[PET-OMat-S (machine-learned potential)] hcp cadmium (space group P6_3/mmc): lowest optical phonon at the zone centre (negative if imaginary) = 35.80 cm⁻¹
[optB88-vdW] PbTiO3 (space group P4mm): volume = 13.0 Å³/atom; vs lab value: volume 12.67 Å³/atom (158 K, diffraction)